DFT results

DFT (r2SCAN) predicts that SmCuAl [P-62m, #189] has a density of 6.74 g/cm³, an energy above competing phases of -31 meV/atom and a states at Fermi level of 0.63 per eV per atom.

an optimally tuned hybrid with spin-orbit coupling gives Cu2ZnSiTe2S2 [C2] a theoretical band gap of 1.82 eV.

DFT (r2SCAN) predicts that ThMgIn2 [P4/mmm] has a shear modulus of 40 GPa and a Young's modulus of 100 GPa.

DFT (r2SCAN) gives Ca<sub>7</sub>Hf<sub>12</sub>SnO<sub>32</sub> [Cm, #8] a shear modulus of 51 GPa and a Young's modulus of 134 GPa.

r2SCAN+rVV10, against HSE06's band edges gives a Bi substitutional on As in uzonite (tetraarsenic pentasulfide) a defect's donor level, below the conduction-band bottom of 2.37 eV and a defect's deepest level, from the nearer band edge of 0.16 eV.

r2SCAN+U predicts that CaFe<sub>2</sub>O(AsO<sub>4</sub>)<sub>2</sub> [Pnma, #62] has a density of 4.12 g/cm³ and an energy above competing phases of 36 meV/atom.

DFT (r2SCAN) gives Ba<sub>2</sub>Ag<sub>5</sub>Al<sub>5</sub> [Amm2, #38] a density of 5.94 g/cm³, an energy above competing phases of -24 meV/atom, a cohesive energy of 3.34 eV/atom and a states at Fermi level of 0.35 per eV per atom.

DFT (r2SCAN) predicts that CaWO4 [C2/c] has an elongation of the equilibrium shape of 1.468, a flatness of the equilibrium shape of 1.16, a share of the equilibrium shape on its main form of face of 31 %, a mean surface energy of the equilibrium shape of 0.51 J/m², a formation energy of a 5 nm particle of -2.761 eV per atom and a sphericity of the equilibrium shape of 0.87.

DFT (PBEsol) gives ScNb<sub>31</sub>N<sub>32</sub> [Pm-3m, #221] a net moment of 0.00 μB/atom.

DFT (r2SCAN) gives Ba<sub>12</sub>PtAu<sub>6</sub>(10-11) [R-3, #148] a work function of 2.31 eV.

HSE06+D3 gives Ag<sub>2</sub>GeS<sub>3</sub> [Cmc2<sub>1</sub>, #36] a volume of 21.5 Å³/atom. Measurements on it find a volume of 22.06 Å³/atom (diffraction).

DFT (r2SCAN) gives GdNi<sub>2</sub>Al<sub>3</sub> [P6/mmm, #191] (remark: the magnetic order is undecided) a net moment of 0.41 μB/atom.

DFT (r2SCAN) gives ZrTiMo [P4/nmm, #129] a volume of 18.5 Å³/atom.

DFT (r2SCAN) predicts that GeSiS<sub>4</sub> [I-4, #82] has a density of 2.72 g/cm³, an energy above competing phases of 9 meV/atom and a cohesive energy of 3.97 eV/atom.

r2SCAN+rVV10 gives ErAgSn<sub>2</sub> [P4/mmm, #123] a density of 9.42 g/cm³, an energy above competing phases of 44 meV/atom and a states at Fermi level of 0.39 per eV per atom.

DFT (r2SCAN) gives Pd<sub>5</sub>Ge<sub>2</sub> [C2/c, #15] a net moment of 0.00 μB/atom.

DFT (r2SCAN) predicts that Fe<sub>5</sub>In<sub>3</sub>Ge<sub>2</sub> [Cmcm, #63] has a net moment of 0.00 μB/atom.

DFT (r2SCAN) predicts that Ag<sub>5</sub>Au<sub>4</sub> [I4/mmm, #139] has a net moment of 0.00 μB/atom.

hybrid DFT (HSE06) gives hexagonal ZIS [P6<sub>3</sub>mc, #186] a theoretical least direct gap of 1.08 eV. Experiment gives it a band gap of 2.4 eV (hexagonal, powder, UV-vis diffuse reflectance).

DFT (r2SCAN) predicts that strontium tetraborate [Pmn2<sub>1</sub>, #31] has a theoretical least direct gap of 8.38 eV.

the study of doping limits (r2SCAN, against HSE06's band edges) gives T2-MgAl2C2 [P-3m1] a n-type doping limit below the conduction-band bottom of 0.22 eV and a p-type doping limit above the valence-band top of -0.08 eV.

r2SCAN+rVV10 gives K<sub>2</sub>SnBi(110) [Pbcm, #57] a work function of 1.86 eV.

r2SCAN+rVV10 gives the (110) surface of RuSi2 [Cmce] a semilocal electron affinity of 3.95 eV and a semilocal ionisation energy of 4.73 eV.

r2SCAN+rVV10 gives Tb(SeO<sub>3</sub>)Cl [Pnma, #62] (remark: 4f moments left out) a net moment of 0.00 μB/atom.

DFT (r2SCAN) gives Sc<sub>2</sub>CoIn [Fm-3m, #225] a theoretical band gap of 0.00 eV.

r2SCAN+rVV10 gives monoclinic indium vanadate [C2/m, #12] a net moment of 0.00 μB/atom.

HSE06 (with r2SCAN's spin-orbit coupling added) gives Ba3SiO5 [I4/mcm] (gap: HSE06, wavelength: 589, thickness: 500) a theoretical band gap with spin-orbit coupling of 4.99 eV and a theoretical excess of the least direct gap over the band gap with spin-orbit coupling of 0.03 eV.

DFT (r2SCAN) gives Ti<sub>12</sub>Sn<sub>3</sub>GeO<sub>32</sub>(021) [C2, #5] a surface energy of 1.27 J/m2.

DFT (r2SCAN) gives DyCoSi<sub>2</sub>(101) [Cmcm, #63] (ISPIN = 1) a work function of 4.12 eV.

r2SCAN+rVV10 predicts that 2H-niobium ditelluride [P6<sub>3</sub>/mmc, #194] (remark: the magnetic order is undecided) has a net moment of 0.00 μB/atom.

DFT (r2SCAN) gives W<sub>2</sub>Mo [Fmmm, #69] a density of 16.22 g/cm³, an energy above competing phases of 6 meV/atom, a cohesive energy of 7.19 eV/atom and a states at Fermi level of 0.42 per eV per atom.

DFT (r2SCAN) predicts that epsilon-niobium mononitride(10-12) [P6<sub>3</sub>/mmc, #194] has a work function of 3.71 eV. Measurements on NbN (phase not stated) find a work function of 3.92 eV.